According to GGA-PBEsol, BaSrTe2O6 (space group R-3) has a formation enthalpy of -1.9 eV per atom.
At the GGA-PBEsol level, Cs2CuAuBr6 (space group I4/mmm) shows a formation enthalpy of -1.1 eV per atom.
At the HISS level, Sc6Bi2SbS3 (space group C2/m) (+1.6% uniaxial strain along [010]) shows a calculated bandgap energy of 0.0 eV.
According to OFR2, Rb3Ag3Sb2 (space group R-3m) has a hole eff. mass (directional harmonic avg.) of 0.699 m_e.
At the GFN1-xTB (tight binding) level, Ge3C (space group P3m1) shows an elastic constant C33 of 208.4 GPa, an elastic constant C44 of 34.13 GPa, a Poisson's ratio νH in the Hill approximation of 0.351, an empirical Vickers hardness estimate of 4.721 GPa, a speed of sound (longitudinal, polycrystalline) of 5.151 km/s and a transverse acoustic velocity vT in polycrystalline form of 2.465 km/s.
At the HSEsol level, FeRh4Ge3 (space group P4/mmm) (on the lattice of FeCo4Ge3) shows a N(E) within ~0.2 eV of EF of 0.375 states/eV per atom, a DOS spin polarization near EF of -8.85 % and a maximum atom-resolved spin moment of 3.317 Bohr magnetons.
According to vdW-DF3-opt1, tin monophosphide (space group Cm) has a N(E) within ~0.4 eV of EF of 0.128 states/eV per atom.
According to rVV10, tin sesquiselenide (space group R-3m) has an average volume per atom of 27 A^3/atom.
At the optB86b-vdW level, Si2GeSn (space group R-3m) shows a N(E) within ~0.2 eV of EF of 0.031 states/eV per atom.
According to GGA-PBEsol, CaGa3Al4 (space group P4/mmm) has an average volume per atom of 19 A^3/atom.
According to r²SCAN, BaCu2TiTe3Se (space group P1) has a hole eff. mass (directional harmonic avg.) of 0.443 m_e.
According to HSEsol+SOC, HfTaNbC3 (space group P3m1) (under biaxial strain of +2.4% in the (11-20) plane, other dimensions fixed) has a N(E) within ~0.2 eV of EF of 0.231 states/eV per atom.
At the MACE-MPA-0 (machine-learned potential) level, KCa2TaO5 (space group Immm) shows a compression modulus of 109 GPa.
According to HISS, rhombohedral double perovskite Ba2BiSbO6 has a calculated bandgap energy of 3.6 eV.
In the lab, unstrained KGaSnS4 (cubic, Pa-3) shows a band gap of 2.1 eV. At the CAM-B3LYP level, KGaSnS4 (space group I-4) ((001)-plane biaxial strain: +0.75%) shows a calculated direct band gap of 6.159 eV.
In the lab, GaP (F-43m) shows a volume of 20.24 Å³/atom (diffraction). At the mBEEF level, gallium(III) phosphide (space group I4mm) shows an average volume per atom of 18 A^3/atom.
At the BEEF-vdW level, BeH2 (space group I-42d) (-3.6% uniaxial strain along [100]) shows a strain energy Es of 2.159 meV per atom and a uniaxial stress (tension positive) of -1.893 GPa.
According to r²SCAN, InGaAl4N3P3 (space group Cm) (uniaxially strained by +1.5% along [100]) has a length of lattice vector a of 18.82 angstrom, a b lattice parameter of 3.537 angstrom, a c-axis lattice parameter of 5.736 angstrom, a theoretical density of 3.717 g/cm³, a mean nearest-neighbor separation of 2.051 angstrom and a shortest bond length from In to its first coordination sphere of 2.203 angstrom.
According to LDA, Cd2SnS3 (space group P-3m1) has an average volume per atom of 20 A^3/atom.
At the HSE06+D3(BJ) level, ZrPt2S3Se3 (space group P3m1) shows an average volume per atom of 19 A^3/atom.
At the r2SCAN+D3(BJ) level, MgZn4O5 (space group C2/m) (remark: doubtful: it includes the strain energy of another functional's geometry) shows a formation enthalpy of -1.9 eV per atom.
At the EAM (force field) level, TiCu2Al (space group P2/m) shows a minimum optical phonon frequency ω_min at the Γ point (imaginary modes negative) of 65.79 cm⁻¹.
According to r²SCAN, BeMg3SeTeS2 (space group Cm) has a largest normal-mode wavenumber at the simulation cell's Brillouin-zone center of 486.3 cm⁻¹ and a BeMg3SeTe3–BeMg3SeS3 mixing energy (Cm endmembers as reference) of -28.50 meV per atom.
In experiments on unstrained CuInS2 (I-42d), the highest zone-centre phonon is 328 cm⁻¹ (infrared spectroscopy). According to r²SCAN, chalcopyrite copper indium sulfide ((001)-plane biaxial strain: -3%) (remark: without LO-TO splitting) has a highest phonon wavenumber at q = 0 (without LO–TO splitting) of 333 cm⁻¹.